| formula | space group | system | method | remark | result | observed |
|---|---|---|---|---|---|---|
| Hf3GaC | Pm-3m | - | LDA | - | volume 16.7 Å³ per atom | - |
| ZrHg2Sb | I-4m2 | -1.6% biaxial strain in the (001) plane | PET-MAD-S 1.6 (machine-learned potential) | - | energy relative to the unstrained cell 4.410 meV/atom; mean in-plane stress, positive in tension -2.214 GPa | - |
| Sc2FeRu3C2P2 | Cm | +1.6% biaxial strain in the (100) plane, other dimensions held | vdW-DF2 | - | density of states within about 0.2 eV of the Fermi level 0.427 states/eV per atom | - |
| YLuAl2O6 | P-3m1 | - | HSE06+BSE | - | refractive index at 589 nm with excitons 1.932 | - |
| YAgSe2 | R-3m | in the ScAgSe2 lattice | r2SCAN | - | mean distance to the nearest neighbour 2.802 Å; mean distance from the Y site to its 6 nearest neighbours 2.801 Å | - |
| C6H2Cl2O4 | P21/c | at 6 GPa | rVV10 | - | volume 10.2 Å³ per atom | C6H2Cl2O4 (P21/c) at ambient pressure: volume = 12.31 Å³/atom (100 K, diffraction) |
| Cs5AuO2Te | P4/mmm | - | HSE06 | - | calculated band gap 2.19 eV | - |
| ScTiFe2C | P4/mmm | - | PET-OMat-S (machine-learned potential) | - | formation energy -0.13 eV per atom | - |
| La2IrIn8 | P4/mmm | +1% uniaxial strain along [110] | PET-MAD-S 1.6 (machine-learned potential) | - | energy relative to the unstrained cell 0.597 meV/atom; uniaxial stress, positive in tension 0.789 GPa | - |
| Sr3WS6 | C2/m | - | HSE06 | - | calculated band gap 1.06 eV | - |
| C5FeO5 | C2/c | at p = 0.5 GPa | mBEEF | doubtful | hole mass (harmonic mean over directions) 6.870 m_e | - |
| Ti5Mo3 | P4/mmm | -0.75% axial strain in the [001] direction | SevenNet-0 (machine-learned potential) | - | volume 16.0 Å³ per atom | - |
| LiGe2 | R-3m | - | r2SCAN | - | volume 20.0 Å³ per atom | - |
| CaAu2GeS2Se2 | C2 | +2.4% biaxial strain in the (100) plane, other dimensions held | MACE-MPA-0+D3(BJ) (machine-learned potential) | - | energy relative to the unstrained cell 5.140 meV/atom; mean in-plane stress, positive in tension 1.349 GPa | - |
| CO2 | Pbcn | - | LDA | doubtful: it includes the strain energy of another functional's geometry | formation energy -1.40 eV per atom | - |
| UIr3B2 | P6/mmm | - | PBEsol+SOC | - | calculated band gap 0.00 eV | UIr3B2 (phase not stated): band gap = 0 eV (a metal, no gap) |
| W3ZrS6Te2 | Imm2 | - | r²SCAN+D3(BJ) | - | formation energy -0.87 eV per atom | - |
| PbHfS3 | Pm-3m | - | HSE06 | - | calculated band gap 1.40 eV | - |
| ZrSnS2Se2 | P-3m1 | - | PBE0 | - | calculated band gap 2.08 eV | - |
| Co4Mo3 | I4/mmm | - | MACE-MPA-0 (machine-learned potential) | - | elastic constant C11 224.6 GPa; elastic constant C12 251.6 GPa; elastic constant C13 206.9 GPa; elastic constant C33 371.9 GPa; elastic constant C44 88.70 GPa | - |
| Al4TaC5 | I4/m | - | HISS | - | density of states within about 0.2 eV of the Fermi level 0.382 states/eV per atom | - |
| ZnZrN2 | I4_1/amd | - | PBEsol | - | hole mass (harmonic mean over directions) 0.556 m_e; shear modulus (Hill average) 83.99 GPa; Young's modulus (Hill average) 218.5 GPa; elastic constant C11 367.2 GPa; elastic constant C12 211.4 GPa | - |
| calcium carbide-III | - | - | GW (G0W0 from LDA) | - | calculated band gap 4.07 eV | - |
| CsBe4As3 | P4/mmm | - | revTPSS | - | volume 18.6 Å³ per atom | - |
| Ti6Co5Cu | Immm | - | r2SCAN | - | density of states within about 0.4 eV of the Fermi level 0.702 states/eV per atom; spin polarisation near the Fermi level 45.34 %; largest spin moment on one atom 1.316 μB | - |
| PtPdSn4 | P4/mmm | - | PBEsol | - | volume 22.3 Å³ per atom | - |
| V2Bi5O12 | C2/m | ferromagnetic order | r2SCAN | - | formation energy -1.75 eV per atom | - |
| Ni3Zn2Sn | P-3m1 | - | MGGAC | - | calculated band gap 0.00 eV | - |
| Zr6CSb | R-3 | - | r2SCAN | - | calculated band gap 0.00 eV | - |
| InSbSe | Cm | - | HSE06 | - | calculated band gap 1.50 eV | - |
| ZrSe2O6 | P-3m1 | - | DSH | - | calculated band gap 6.66 eV | - |
| Pu4As3P | Pm-3m | (001) in-plane biaxial strain of +0.5% | r2SCAN | doubtful: the cells may be in different spin or electronic states, so their differences needn't come from the stated change | density of states within about 0.2 eV of the Fermi level 0.869 states/eV per atom; spin polarisation near the Fermi level 98.79 %; largest spin moment on one atom 4.758 μB; energy relative to the unstrained cell -6.503 meV/atom | - |